With PET-MAD-S 1.6+D3(BJ) (machine-learned potential), we obtain for As2Ba3S8 in P-3m1, no. 164 (-0.75% biaxial strain in the (0001) plane) an E(ε) − E(0) of 0.723 meV per atom and a mean biaxial stress (tension positive) of -0.615 GPa.
With CAM-B3LYP, we obtain for Ga5AlB2N8 in P3m1 a calculated Eg^dir of 7.193 eV.
Calculations on Br6CaNi in R-3, no. 148 with PBEsol (remark: without LO-TO splitting) yield an ω_max(Γ) of 270 cm⁻¹.
With r2SCAN, we obtain for Fe2Ni3Pt in P4/mmm, no. 123 a magnetic moment per atom of 1.33 μB per atom.
Calculations on AgZr2 in I4/mmm, no. 139 with r2SCAN yield an a-axis lattice constant of 3.261 Å, a length of lattice vector c of 12.02 Å, a mass density of 7.546 g/cm³ and an average nearest-neighbor distance of 3.024 Å. In experiments on it, a = 3.246, c = 12.004 Å (diffraction).
Calculations on a 2D slab of B3GaN2P2 (-1% uniaxial strain in its plane, at right angles to a shortest lattice vector) with HSE06 yield a calculated Eg^dir of 3.141 eV, an E(ε) − E(0) of 1.237 meV per atom and a σ2D (uniaxial, tensile positive) of -1.931 N/m.
Calculations on Al2NiTi in P4/mmm, no. 123 with LDA yield a volume per atom of 13.3 A^3/atom.
With HSE06, we obtain for GaNi5P in P4/mmm, no. 123 (-2% biaxial strain in the (100) plane) a calculated band gap Eg of 0.00 eV.